First-principles data

| Crystal | Symmetry | Case | expt. | Theory | Result |
|---|---|---|---|---|---|
| AuCu3-type YIn3 | - | - | - | PBEsol+SOC | DOS near E_F (about ±0.2 eV) 0.455 states/eV per atom |
| LaYHf2O7 | Imma | - | - | PBE0@PBE | theoretical min. direct gap 6.239 eV |
| orthorhombic In2Al2P3Sb | Cmm2, No. 35 | - | - | PET-OMAD-S (machine-learned potential) | θ_D from elastic constants 307.3 K |
| alpha-ZnSO4 | - | - | volume = 11.55 Å³/atom (diffraction) | PET-OMAD-S+D3(BJ) (machine-learned potential) | V/N 11.2 Å³/atom |
| ScInN2 | R-3m | - | - | GGA-PBE | V/N 12.3 Å³/atom |
| ZrSi2O6 | C222 | -3% uniaxial strain along [010] | - | GGA-PBEsol | theoretical min. direct gap 5.234 eV |
| monoclinic ZrTi2FeNi2 | P21/m, No. 11 | - | - | GGA-PBE | DOS near E_F (about ±0.4 eV) 0.738 states/eV per atom |
| monoclinic Mg3CdZn2S6 | Pm, No. 6 | - | - | r²SCAN | average distance from the S site to its 4 nearest neighbors 2.428 Å |